Simulation summary

Task: estimate the GW (G₀W₀@r2SCAN) result for CdPb3S2Se2 (R3m, No. 160) (-2.25% (11-20) biaxial strain, out-of-plane dimension fixed).
Answer: computed band gap 0.9 eV

Task: estimate the HSE06 result for Zn2RbBr5 (C2, No. 5).
Answer: ΔHf -1.3 eV/atom

Q: What does LDA give for silver dicyanamide (AgC2N3) (Cmcm, No. 63)?
A: The ΔHf is 0.3 eV/atom.

Q: What does PBEsol give for TaMnIr2 (Pmmm) (at 8 GPa) (remark: not the ground state)?
A: The volume is 14 Å3/atom.

Q: What does LDA give for Ga6InAs6Sb (R3m, No. 160) (at 8 gigapascals)?
A: The volume is 21 Å3/atom.

Q: What does HSE06 give for Ca4SbSe2Cl (I4/mmm, No. 139)?
A: The crystallographic density Dx is 3.542 g/cm3, the mean nearest-neighbour (NN) spacing is 3.023 Å, the lattice constant a is 6.049 Å, the cell length c is 12.18 Å and the average nearest-neighbor distance at the 6-coordinate Sb site is 3.024 Å.

Q: What does rev-vdW-DF2 give for ZrHf3S6Se2 (C2/m, No. 12)?
A: The volume is 23 Å3/atom.

Q: What does PBEsol give for MgSc2Se4 (I-4)?
A: The volume is 29 Å3/atom.

Q: What does r²SCAN give for CoRu8Nb2Ta (Cm, No. 8)?
A: The volume is 14 Å3/atom.

Task: estimate the r²SCAN result for Pt4NiAg (P4/mmm) (spins alternating (110) planes).
Answer: net magnetic moment μ 0.0 μB/atom

Q: What does PBEsol give for cubic Laves phase Fe2Hf?
A: The density of states within about 0.2 eV of the Fermi energy is 0.795 states/eV per atom, the degree of spin polarisation around EF is -3.52 %, the modulus of rigidity (Hill average) is 87.88 GPa, the E_Hill is 227.4 GPa, the C11 is 276.4 GPa and the C12 is 137.4 GPa.

Q: What does vdW-DF3-opt2 give for Au2SrBa3O (Cmmm, No. 65)?
A: The density of states within about 0.4 eV of the Fermi energy is 0.717 states/eV per atom.

Task: estimate the rVV10 result for C14H8N2 (P21) (at 1.5 GPa) (remark: doubtful: this method may have relaxed the cell to another structure than the given one).
Answer: volume 9 Å3/atom
In experiments on C14H8N2 (P21) at ambient pressure, the volume is 10.79 Å³/atom (173 K, diffraction).

Task: estimate the HSE06 result for Pb3SeTe2 (Immm, No. 71).
Answer: computed band gap 1.0 eV

Q: What does rev-vdW-DF2 give for ZrV4S10 (P-3m1, No. 164)?
A: The density of states within about 0.4 eV of the Fermi energy is 0.603 states/eV per atom, the degree of spin polarisation around EF is 16.47 % and the largest single-site spin moment (m_max) is 0.671 μB.

Q: What does r²SCAN give for PdMoSi (Pnma, No. 62)?
A: The elastic Debye temperature θD is 406.4 K.

Task: estimate the vdW-DF-cx result for P2O2Se (I4/mmm, No. 139).
Answer: volume 13 Å3/atom

Task: estimate the SevenNet-l3i5 (machine-learned potential) result for Co2AgCu (Cm).
Answer: transverse acoustic velocity vT in polycrystalline form 2.294 km s⁻¹ and elastic Debye temperature θD 326.1 K

Q: What does GFN1-xTB (tight binding) give for WPt7 (I4/mmm)?
A: The lowest optical phonon frequency at Γ (imaginary shown as negative) is -60.61 cm⁻¹.

Task: estimate the MS0 result for lithium phosphate (Li3PO4) (P-43m, No. 215).
Answer: ΔHf -2.5 eV/atom
Measurements on Li3PO4 (phase not stated) find a formation enthalpy of -2095.8 kJ/mol, or -2.7152 eV/atom (298.15 K).

Task: estimate the vdW-DF-cx result for ScSbSeTe2 (R3m, No. 160).
Answer: me* 1.12 m₀

Task: estimate the GLLB-SC result for CB4Cl6O (R3m, No. 160) (at 1.5 gigapascals) (remark: doubtful).
Answer: harmonic average of the effective mass of holes over crystal directions 4.154 m₀

Q: What does MACE-MPA-0 (machine-learned potential) give for WIr3O8 (Immm, No. 71)?
A: The bulk modulus B is 258 GPa.

Q: What does PET-MAD-S 1.6 (machine-learned potential) give for La2Pt4InCd3 (P-4m2)?
A: The volume is 22 Å3/atom.

Task: estimate the PBEsol+DMFT result for CrTi2CN2 (Fmm2, No. 42) (at 8 gigapascals).
Answer: largest long-lived d-shell local moment in the paramagnetic state 2.262 μB and max. d-shell μ_inst 2.705 μB

Task: estimate the r²SCAN result for WMnP2 (P63/mmc, No. 194).
Answer: density of states within about 0.2 eV of the Fermi energy 0.437 states/eV per atom and largest single-site spin moment (m_max) 2.617 μB

Q: What does PBEsol give for FePdB2 (Imma) (spins alternating (010) planes)?
A: The volume is 9 Å3/atom.

Task: estimate the r²SCAN result for Ni4Ru3Al (Pmmm).
Answer: distance from aluminum to the furthest atom in its first coordination sphere 2.582 Å

Task: estimate the rVV10 result for VHf2Te6 (C2/m, No. 12).
Answer: volume 31 Å3/atom

Task: estimate the rev-vdW-DF2 result for CrCu2Br6 (R3, No. 146).
Answer: density of states within about 0.2 eV of the Fermi energy 0.957 states/eV per atom, degree of spin polarisation around EF 66.26 % and largest single-site spin moment (m_max) 2.744 μB

Task: estimate the PET-OMat-S (machine-learned potential) result for HfKTe2 (R3m, No. 160).
Answer: lowest optical phonon frequency at Γ (imaginary shown as negative) 83.72 cm⁻¹

Q: What does PBEsol give for TaLiO2 (P63/mmc, No. 194)?
A: The lattice constant a is 2.884 Å, the cell length c is 10.44 Å, the crystallographic density Dx is 9.709 g/cm3 and the mean nearest-neighbour (NN) spacing is 2.108 Å.